Computed values

Formula	Space group	System	Functional	Result	expt.
LaSc6GaN8	C2/m, No. 12	-	PET-OMAD-S (machine-learned potential)	V/N 11.9 Å³/atom	-
ordered Hf0.5Ti0.5NiCuIn	P-4m2, No. 115	P-4m2 order with 67% unlike pairs	r2SCAN	length of lattice vector a 4.297 angstrom; c-axis length 6.657 angstrom; ρ 9.463 g/cm3; ⟨dNN⟩ 2.695 angstrom	-
Sn2PtTe6	P-3m1, No. 164	-	r2SCAN	DOS within ~0.2 eV of EF 0.328 states/eV per atom	-
MgHgPb2As4	I-4	+1% biaxial strain in the (001) plane	r2SCAN	energy relative to the unstrained structure 0.965 meV/atom; mean in-plane stress (negative in compression) 0.540 GPa	-
NiCu6	R-3, No. 148	-	HISS	DOS within ~0.2 eV of EF 0.246 states/eV per atom	-
Ag2S3	R-3m	at 2.5 GPa	LDA	V/N 16.5 Å³/atom	-
FePdB2	Imma, No. 74	spins ferromagnetic	PBEsol	V/N 8.9 Å³/atom	-
Mn2GeSe4	I-42m, No. 121	-1.6% uniaxial strain along [001]	HSE12s	me* 0.58 m_e	-
δ′-NbN	P63/mmc, No. 194	at 1.5 GPa, started as NiAs type	PBEsol	V/N 10.6 Å³/atom	NbN (P63/mmc) at ambient pressure: volume 10.55 Å³/atom (diffraction)
UAg2Si2	I4/mmm, No. 139	-	optB88-vdW	magnetization M 0.53 μB per atom	-
Ge6SnTe8	R-3	+1.5% shear strain between [11-20] and [0001]	r2SCAN+rVV10	⟨dNN⟩ 2.733 angstrom; smallest first-neighbour distance of tin 2.965 angstrom; longest Sn bond length in the first coordination shell 2.970 angstrom	-
Sr2RuPbO6	P4/mmm, No. 123	-	HSE06	magnetization M 0.22 μB per atom	-
La3CuN3	P4/mmm	-	MACE-MPA-0 (machine-learned potential)	V/N 17.9 Å³/atom	-
Ti8Al4CN3	P-3m1	-1% uniaxial strain along [1-100]	PBEsol	V/N 13.0 Å³/atom	-
Nb2CuAl3	R-3m, No. 166	-	HSE06	shear modulus (VRH average) 125.7 GPa; Young's modulus (Voigt–Reuss–Hill average) 299.3 GPa; elastic stiffness coefficient c11 322.4 GPa; elastic stiffness coefficient c12 68.21 GPa; elastic stiffness coefficient c13 79.78 GPa; elastic stiffness coefficient c33 351.7 GPa	-
Ca2CdO3	C2/c, No. 15	-	HSE06	energy difference ΔE with respect to the Immm ordered configuration 0.147 meV/atom	-